Simulation summary

r2SCAN+rVV10 gives UMoO6 (P-1) a formation energy of -2.65 eV/atom. In the lab, UMoO6 (P21/c) shows a formation enthalpy of -1972 kJ/mol (give or take 0.017, at 298 K, by scanning calorimetry of its decomposition).